{"formula": "delta′-NbN", "sg": "P63/mmc", "experiment": "volume 10.55 Å³/atom (diffraction)", "xc": "PET-MAD-S 1.6 (machine-learned potential)", "volume [Å³/atom]": 11}
{"formula": "CrSe2", "sg": "P-3m1", "xc": "DFT-PBE", "magnetic moment [μB/atom]": 0.7}
{"formula": "CsBiF4", "sg": "R-3m", "case": "shear strain of +2.25% between the [0001] and [1-100] directions", "xc": "DFT (LDA)", "energy relative to the unstrained cell [meV/atom]": 0.641, "shear stress [GPa]": 0.480}
{"formula": "Pb2CGe", "sg": "Cm", "case": "-2% isotropic strain within the (100) plane", "xc": "DFT-PBEsol", "longest distance from C to its first shell of neighbours [Å]": 2.337, "strain normal to the (100) plane [%]": 1.694}
{"formula": "MgZnIn4O8", "sg": "F-43m", "xc": "DFT-PBE", "electron effective mass [m_e]": 0.20}
{"formula": "LuNiFeO4", "sg": "R3m", "case": "+2.4% isotropic strain within the (0001) plane", "xc": "DFT-PBE", "remark": "doubtful", "density of states within about 0.2 eV of the Fermi level [states/eV per atom]": 0.711, "spin polarisation near the Fermi level [%]": -71.09, "energy relative to the unstrained cell [meV/atom]": 7.937}
{"formula": "InY3Al2N6", "sg": "Cm", "xc": "DFT (LDA)", "hole mass (harmonic mean over directions) [m_e]": 0.696}
{"formula": "CuPt-ordered InGaSb2", "sg": "R3m", "case": "-2.4% biaxial strain in the (0001) plane", "xc": "PET-OMat-S (machine-learned potential)", "lowest optical phonon at the zone centre (negative if imaginary) [cm⁻¹]": 32.89}
{"formula": "HfZrW2Mo2", "sg": "Imm2", "xc": "vdW-DF-C09", "lowest optical phonon at the zone centre (negative if imaginary) [cm⁻¹]": 131.5}
{"formula": "GeSb2Se4", "sg": "I-4m2", "case": "at 1 GPa", "xc": "RPBE", "theoretical band gap [eV]": 0.0}
{"formula": "Hf2Se3Te", "sg": "Cm", "case": "ordered P3m1 structure", "xc": "PBE0", "theoretical band gap [eV]": 0.0}
{"formula": "Hf2CN", "sg": "C2/m", "case": "R-3m order", "xc": "SevenNet-l3i5 (machine-learned potential)", "volume [Å³/atom]": 12}
{"formula": "K2TaNbO6", "sg": "P4/mmm", "xc": "DFT (LDA)", "theoretical smallest direct gap [eV]": 1.925}
{"formula": "Ti3C2Ge", "sg": "P63/mmc", "case": "-1.2% isotropic strain within the (0001) plane", "xc": "PET-OMAD-S (machine-learned potential)", "energy relative to the unstrained cell [meV/atom]": 4.086, "mean in-plane stress, positive in tension [GPa]": -4.634}
{"formula": "wurtzite-derived MgGeN2", "case": "+1.5% [001] uniaxial strain, lateral dimensions fixed", "xc": "DFT-PBEsol", "energy relative to the unstrained cell [meV/atom]": 2.124, "uniaxial stress, positive in tension [GPa]": 4.067}
{"formula": "YSc2InN4", "sg": "I-4m2", "case": "+2.4% (110) biaxial strain, out-of-plane dimension fixed", "xc": "DFT-PBE", "theoretical smallest direct gap [eV]": 0.635}
{"formula": "InSe", "case": "atomically thin sheet, in-plane εxx = εyy = -1%", "xc": "hybrid DFT (HSE06)", "electron affinity [eV]": 4.1}
{"formula": "MoWS4", "case": "atomically thin sheet, uniaxial strain of +1.5% in the sheet plane, transverse to the shortest primitive vector", "xc": "DFT-PBE", "theoretical smallest direct gap [eV]": 1.641}
{"formula": "BaSrMn2O6", "sg": "P-6m2", "case": "ε_[1-100] = -2.4%, uniaxial", "xc": "DFT-PBE", "remark": "not the ground state; doubtful: the gap is so narrow that the bands may be inverted", "hole mass (harmonic mean over directions) [m_e]": 3.084}
{"formula": "Sc2PCl", "sg": "Fmmm", "xc": "DFT (r2SCAN)", "lattice constant a [Å]": 6.988, "lattice constant b [Å]": 7.490, "lattice constant c [Å]": 12.46, "density [g/cm³]": 3.185, "mean distance to the nearest neighbour [Å]": 2.619, "shortest distance from Cl to its first shell of neighbours [Å]": 2.548}
{"formula": "Zr2CN", "sg": "P4/mmm", "case": "in the unit cell of Ti2CN", "xc": "DFT (r2SCAN)", "remark": "without LO-TO splitting", "highest zone-center phonon [cm-1]": 716}
{"formula": "In2AlAs3", "sg": "Pm", "case": "ε_[100] = -1.2%, uniaxial", "xc": "MACE-MPA-0 (machine-learned potential)", "volume [Å³/atom]": 27}
{"formula": "TaWMo", "sg": "Fmm2", "case": "+1.5% isotropic strain within the (001) plane", "xc": "DFT-PBE", "density of states within about 0.2 eV of the Fermi level [states/eV per atom]": 0.501, "mean Fermi velocity [10⁵ m/s]": 7.194, "energy relative to the unstrained cell [meV/atom]": 8.788, "mean in-plane stress, positive in tension [GPa]": 5.563}
{"formula": "TiW2NbS8", "sg": "P3m1", "case": "-1% biaxial strain in the (0001) plane", "xc": "DFT-PBE", "density of states within about 0.4 eV of the Fermi level [states/eV per atom]": 0.287}